Calculated properties

MACE-MPA-0 (machine-learned potential) predicts that Ba2LaRuO6 (#2) has a volume of 16.1 Å³ per atom. In the lab, it shows a volume of 15.59 Å³/atom (diffraction). SCAN gives HfTi2VSi8 (#6) a density of states within about 0.4 eV of the Fermi level of 0.371 states/eV per atom. LDA predicts that La2RuScO6 (#225) has a magnetic moment of 0.03 μB per atom. WC gives Fe3Al (Fm-3m) a magnetic moment of 1.47 μB per atom. In the lab, Fe3Al (Fm-3m) shows a saturation moment per atom of 1.3 μB. PBEsol predicts that an ultrathin sheet of Re2VS4Se2 has a density of states within about 0.2 eV of the Fermi level of 0.395 states/eV per atom. LDA gives a sheet of CdNi2Br6 (-2% uniaxial strain in its plane, at right angles to a shortest lattice vector) an electron affinity of 5.41 eV. rigid-ion Morse (force field) gives Zr3GeO8 (#47) (under uniaxial strain of +2% in the [010] direction) an energy relative to the unstrained cell of 5.992 meV/atom and a uniaxial stress, positive in tension of 7.860 GPa. PBE gives WNbSi2 (#26) a volume of 15.0 Å³ per atom.